1. ordered RuGe0.75Si0.25 (R3, no. 146): PET-MAD-S 1.6 (machine-learned potential) (remark: without LO-TO splitting) highest optical phonon frequency at Γ 388 1/cm
2. intermetallic SrAl4 (I4/mmm, no. 139): RPBE (remark: without LO-TO splitting) highest optical phonon frequency at Γ 357 1/cm
3. NaCl-type lithium iodide, pressure: 1 GPa: DFT-r2SCAN (remark: without LO-TO splitting) highest optical phonon frequency at Γ 158 1/cm [experimental value: LiI (Fm-3m): highest zone-centre phonon 144 cm⁻¹ (film, far-infrared transmission)]
4. gold copper iodide AuCu5I6 (P3m1, no. 156): MACE-MPA-0 (machine-learned potential) (remark: without LO-TO splitting) highest optical phonon frequency at Γ 146 1/cm